Calculated properties

With HSE06, we obtain for rhombohedral Al4CoNi2 (space group R-3m, #166) a calculated band gap of 0.0 eV.
With HSE06, we obtain for the (10-10) surface of Li2NbF6 (space group P-31m) (17.1 Å film) a calculated band gap of 0.0 eV.
Calculations on the (10-10) surface of C14 Mg2Lu (space group P63/mmc) (5.1 Å film) with HSE06 yield a calculated band gap of 0.0 eV.
Calculations on monoclinic BaCoO5Ta (010) (space group C2/c, #15) (d_slab = 9.5 Å) with r2SCAN yield a calculated band gap of 1.0 eV.
With PBEsol, we obtain for tetragonal PuSbTe (100) (space group P4/nmm, #129) (d_slab = 10.7 Å) a calculated band gap of 0.0 eV.
Calculations on tetragonal Ga3Hf4V (100) (space group I4/mcm, #140) (d_slab = 10.4 Å) with HSEsol yield a calculated band gap of 0.0 eV.
With HSE06, we obtain for the (11-20) surface of WB2 (space group R-3m) (9.0 Å film) a calculated band gap of 0.0 eV. Experimentally, bulk WB2 (P63/mmc) has a band gap of 0 eV (metallic, no gap).
With LDA, we obtain for a nanosheet of monoclinic copper(III) fluoride (space group C2/m, #12) (2L) a calculated band gap of 0.5 eV.